{"formula": "MnFe2Si", "sg": "Fm-3m", "case": "+1.6% biaxial strain in the (110) plane, other dimensions held", "xc": "DFT (r2SCAN)", "remark": "doubtful; without LO-TO splitting", "highest optical phonon frequency at Γ [1/cm]": 353}
{"formula": "YTeBr", "sg": "P4/nmm", "xc": "DFT (r2SCAN)", "remark": "without LO-TO splitting", "highest optical phonon frequency at Γ [1/cm]": 193}
{"formula": "PtTe", "sg": "R3̄m, no. 166", "case": "uniaxially strained by +2.4% along [11̄00], zero transverse strain", "xc": "r2SCAN+D3(BJ)", "remark": "without LO-TO splitting", "highest optical phonon frequency at Γ [1/cm]": 175, "measured": "PtTe (R-3m): highest zone-centre phonon = 185.1 cm⁻¹ (film, Raman)"}
{"formula": "pyrophyllite dehydroxylate (Al₂Si₄O₁₁)", "case": "(001) plane strained biaxially by +2.25%, remaining dimensions unchanged", "xc": "r2SCAN+D3(BJ)", "remark": "without LO-TO splitting", "highest optical phonon frequency at Γ [1/cm]": 1091}
{"formula": "Ti₃TaIn₂", "sg": "P4/mmm, no. 123", "case": "at 7.5 GPa", "xc": "MACE-MPA-0 (machine-learned potential)", "remark": "without LO-TO splitting", "highest optical phonon frequency at Γ [1/cm]": 249}
{"formula": "ZnInAlS₄", "sg": "I4̄, no. 82", "xc": "DFT (PBEsol)", "remark": "without LO-TO splitting", "highest optical phonon frequency at Γ [1/cm]": 441}
{"formula": "NbFe₄", "sg": "I4/mmm, no. 139", "xc": "PET-OMat-S (machine-learned potential)", "remark": "without LO-TO splitting", "highest optical phonon frequency at Γ [1/cm]": 275}
{"formula": "La₂Ir₂Ag", "sg": "Immm, no. 71", "xc": "DFT (PBEsol)", "remark": "without LO-TO splitting", "highest optical phonon frequency at Γ [1/cm]": 177}
{"formula": "NaAlS₂", "sg": "R3̄m, no. 166", "xc": "AM05", "remark": "without LO-TO splitting", "highest optical phonon frequency at Γ [1/cm]": 436}
{"formula": "fluorite-type PtGa₂", "case": "-1% [001] uniaxial strain", "xc": "hybrid DFT (HSE06)", "remark": "without LO-TO splitting", "highest optical phonon frequency at Γ [1/cm]": 172}
{"formula": "KGaO2", "sg": "P63/mmc", "case": "on the lattice of KScO2", "xc": "DFT-LDA", "remark": "without LO-TO splitting", "highest optical phonon frequency at Γ [1/cm]": 529}
{"formula": "Ag₄Zn₂InGa", "sg": "Cmmm, no. 65", "case": "uniaxially strained by +1.5% along [001], zero transverse strain", "xc": "DFT (r2SCAN)", "remark": "without LO-TO splitting", "highest optical phonon frequency at Γ [1/cm]": 165}
{"formula": "In₂Ga₂PSb₃", "sg": "P3m1, no. 156", "xc": "DFT (r2SCAN)", "remark": "without LO-TO splitting", "highest optical phonon frequency at Γ [1/cm]": 312}
{"formula": "Na₂Ga₂O₂SSe", "sg": "Pm, no. 6", "case": "(001) plane strained biaxially by +1%", "xc": "DFT (PBEsol)", "remark": "without LO-TO splitting", "highest optical phonon frequency at Γ [1/cm]": 679}
{"formula": "PbRuTeO₆", "sg": "P312, no. 149", "case": "at 10 GPa", "xc": "DFT (PBEsol)", "remark": "without LO-TO splitting", "highest optical phonon frequency at Γ [1/cm]": 660}
{"formula": "AlSb₃S₂Se₄", "sg": "Cm, no. 8", "xc": "hybrid DFT (HSE06)", "remark": "without LO-TO splitting", "highest optical phonon frequency at Γ [1/cm]": 467}